GGA-PBEsol gives Al2MoNaF6 [Fm-3m] (on the lattice of NaMoTl2F6) (remark: without LO-TO splitting) a highest phonon wavenumber at q = 0 (without LO–TO splitting) of 519 cm⁻¹. SevenNet-0 (machine-learned potential) gives PtCoF6 [R-3] (at 3 GPa) (remark: without LO-TO splitting) a highest phonon wavenumber at q = 0 (without LO–TO splitting) of 538 cm⁻¹. r²SCAN gives ZnZr4Sc [Cmmm] (on the lattice of ScZr4Mg) (remark: without LO-TO splitting) a highest phonon wavenumber at q = 0 (without LO–TO splitting) of 199 cm⁻¹. r²SCAN gives Ga5PAs4 [I-4m2] (remark: without LO-TO splitting) a highest phonon wavenumber at q = 0 (without LO–TO splitting) of 357 cm⁻¹. HSE gives Al4Pd2CaBa [Amm2] (remark: without LO-TO splitting) a highest phonon wavenumber at q = 0 (without LO–TO splitting) of 316 cm⁻¹. r²SCAN predicts that CsC [P-62m] (remark: without LO-TO splitting) has a highest phonon wavenumber at q = 0 (without LO–TO splitting) of 1874 cm⁻¹. HSE predicts that ScYC [P2/m] (+2.4% uniaxial strain along [010]) (remark: without LO-TO splitting) has a highest phonon wavenumber at q = 0 (without LO–TO splitting) of 550 cm⁻¹. r2SCAN+D3(BJ) predicts that InAs [P4/nmm] (remark: without LO-TO splitting) has a highest phonon wavenumber at q = 0 (without LO–TO splitting) of 192 cm⁻¹. As measured, InAs (zinc blende, F-43m) has a highest zone-centre phonon of 218.7 cm⁻¹ (300 K, micro-Raman backscattering). r2SCAN+rVV10 predicts that SnP [C2/m] (remark: without LO-TO splitting) has a highest phonon wavenumber at q = 0 (without LO–TO splitting) of 320 cm⁻¹. r²SCAN predicts that HfW2Si2C5 [P3m1] (on the lattice of W2TiSi2C5) (remark: without LO-TO splitting) has a highest phonon wavenumber at q = 0 (without LO–TO splitting) of 889 cm⁻¹. rev-vdW-DF2 predicts that AuZn2AlTe4 [I-42m] (on the lattice of AgZn2AlTe4) (remark: without LO-TO splitting) has a highest phonon wavenumber at q = 0 (without LO–TO splitting) of 291 cm⁻¹. PET-OMAD-S (machine-learned potential) gives KSbO2 [C2/c] (remark: without LO-TO splitting) a highest phonon wavenumber at q = 0 (without LO–TO splitting) of 570 cm⁻¹. PET-OMAD-S+D3(BJ) (machine-learned potential) predicts that ZnSrSi2N4 [I-4] (remark: without LO-TO splitting) has a highest phonon wavenumber at q = 0 (without LO–TO splitting) of 896 cm⁻¹. HSE gives ZrCaK2S4 [P2/m] (remark: without LO-TO splitting) a highest phonon wavenumber at q = 0 (without LO–TO splitting) of 312 cm⁻¹. HSE gives Zn4HgSTe4 [I-4] (remark: without LO-TO splitting) a highest phonon wavenumber at q = 0 (without LO–TO splitting) of 274 cm⁻¹. HSE gives In2AuPd [P4/mmm] (at 10 GPa) (remark: without LO-TO splitting) a highest phonon wavenumber at q = 0 (without LO–TO splitting) of 173 cm⁻¹. BEEF-vdW predicts that AuNi5 [P4/mmm] (remark: without LO-TO splitting) has a highest phonon wavenumber at q = 0 (without LO–TO splitting) of 256 cm⁻¹. r²SCAN predicts that Al2GaFe3 [P4/mmm] (remark: doubtful: it relaxed to a cell whose proportions differ from the given one's by over 8%; without LO-TO splitting) has a highest phonon wavenumber at q = 0 (without LO–TO splitting) of 370 cm⁻¹. GGA-PBEsol predicts that GaTiSi [Cmcm] (+1.2% biaxial strain in the (001) plane) (remark: without LO-TO splitting) has a highest phonon wavenumber at q = 0 (without LO–TO splitting) of 398 cm⁻¹. HSE predicts that Ti2N [P-3m1] (+1.2% shear strain between [11-20] and [1-100]) (remark: without LO-TO splitting) has a highest phonon wavenumber at q = 0 (without LO–TO splitting) of 595 cm⁻¹. LDA predicts that Al2Ga2P3Sb [C2] (at 6 GPa) (remark: without LO-TO splitting) has a highest phonon wavenumber at q = 0 (without LO–TO splitting) of 483 cm⁻¹. PET-MAD-S 1.6 (machine-learned potential) gives PbGe3O8 [P2/m] (remark: without LO-TO splitting) a highest phonon wavenumber at q = 0 (without LO–TO splitting) of 811 cm⁻¹. r2SCAN+D3(BJ)-ATM gives CAsO3 [R-3m] (remark: without LO-TO splitting) a highest phonon wavenumber at q = 0 (without LO–TO splitting) of 1527 cm⁻¹. GGA-PBEsol predicts that Ga5PAs3Sb [R3m] (+2.25% uniaxial strain along [11-20], other dimensions held) (remark: without LO-TO splitting) has a highest phonon wavenumber at q = 0 (without LO–TO splitting) of 342 cm⁻¹.